Simulation summary

crystal	space group	case	functional	remark	result	measured
TiWO5	I4mm	-	DFT (LDA)	doubtful	conduction-band effective mass 0.35 m₀	-
La2RuMnO6	Fm-3m	-	HSE03	-	largest atomic spin magnetic moment 2.424 μB	-
Bi2Te3-type In2Te3	-	-	PBE+D3(BJ)	-	total DOS at the Fermi energy 0.239 states/eV per atom; Hill-averaged shear modulus G_H 16.99 GPa; VRH-averaged elastic modulus E 45.01 GPa; elastic tensor component C11 77.24 GPa; elastic tensor component C12 30.88 GPa; elastic tensor component C13 29.48 GPa	-
AuMnSb	I-4m2	in the CuMnSb lattice	AM05	-	density of states N(E) averaged over approximately E_F ± 0.4 eV 0.270 states/eV per atom; largest atomic spin magnetic moment 3.945 μB	unstrained AuMnSb (F-43m): ordered moment 4.2 μB (for Mn)
Cu2F3	R-3c	-	WC	-	density of states N(E) averaged over approximately E_F ± 0.2 eV 0.919 states/eV per atom; spin polarization around the Fermi energy -99.06 %; largest atomic spin magnetic moment 0.401 μB	-
Zn2Al2O5	P6_3/mmc	-	HSE06@PBE	-	calculated E_g (direct) 4.045 eV	-
ScMn2AlC	P4/mmm	nonmagnetic calculation	MS2	-	density of states N(E) averaged over approximately E_F ± 0.4 eV 0.730 states/eV per atom	-
HgZn3S4	P3m1	biaxially strained by +0.75% in the (0001) plane	DFT (PBE)	-	strain along the (0001) plane normal -0.479 %	-
Co2Ni3Si10	C2/m	ε_biax = +2% in the (001) plane, all other strains zero	DFT (LDA)	-	calculated electronic band gap 0.00 eV	-
Sb2Se3	Pnma	biaxially strained by +1% in the (100) plane	DFT (LDA)	-	orientationally averaged effective hole mass (harmonic average) 0.384 m₀; E_strained − E_unstrained 1.315 meV/atom; mean in-plane normal stress in the tension-positive convention 0.794 GPa	-
Sn3Si2Ge5	R3m	-	MACE-MPA-0 (machine-learned potential)	-	bulk modulus K 63 GPa	-
Sn2SSe3	P3m1	-	PBE+D3(BJ)	-	volume 24.8 Å³ per atom	-
Pb3Si5	Pmm2	biaxially strained by +2% in the (001) plane	DFT (PBE)	doubtful	E_strained − E_unstrained 4.161 meV/atom	-
Ti2N2O	Cmc2_1	uniaxial strain ε = -3% along [100]	PET-OMat-S (machine-learned potential)	-	E_strained − E_unstrained 4.497 meV/atom; uniaxial stress (tension positive) -2.833 GPa	-
beta-tin Si	I4_1/amd	uniaxial strain ε = -2.4% along [110]	DFT (PBE)	-	calculated electronic band gap 0.00 eV	unstrained Si (cubic, Fd-3m): band gap 1.11 eV
LaYAl2O6	R32	-	DFT (PBE)	doubtful	orientationally averaged effective hole mass (harmonic average) 0.989 m₀	-
HfSi2C3	P3m1	-	DFT (PBE)	-	orientationally averaged effective hole mass (harmonic average) 2.219 m₀	-
Ga2PSb	P-4m2	in the Ga2AsSb lattice	PET-OMAD-S (machine-learned potential)	without LO-TO splitting	highest optical phonon frequency at Γ 295 cm-1	-
GeSi3C3Sn	Pm	biaxially strained by -1.6% in the (010) plane	WC	-	density of states N(E) averaged over approximately E_F ± 0.2 eV 0.061 states/eV per atom	-
Sr2RuSnO6	I4/m	-1.6% biaxial strain in the (001) plane	MACE-MPA-0 (machine-learned potential)	-	volume 13.0 Å³ per atom	-
Li2Mn3TaO8	R-3m	-	DFT (r2SCAN)	-	largest atomic spin magnetic moment 3.750 μB	-
TiVO4	Imm2	-	WC	-	magnetic moment 0.16 Bohr magnetons per atom	-
Fe6Co5Ni	Pmmm	-	EAM (force field)	-	Hill-averaged shear modulus G_H 63.65 GPa; VRH-averaged elastic modulus E 170.5 GPa; Poisson's ratio ν_H in the Hill approximation 0.340; polycrystalline longitudinal elastic wave velocity v_l 5.599 km s⁻¹; isotropic aggregate V_S 2.760 km s⁻¹; Debye characteristic temperature from elastic data 409.9 K	-
WNi	R-3m	-	DFT (PBEsol)	doubtful: the cell is unstable against strain in DFT	elastic tensor component C11 313.1 GPa; elastic tensor component C12 361.2 GPa; elastic tensor component C13 142.5 GPa; elastic tensor component C33 476.4 GPa; elastic tensor component C44 84.69 GPa	-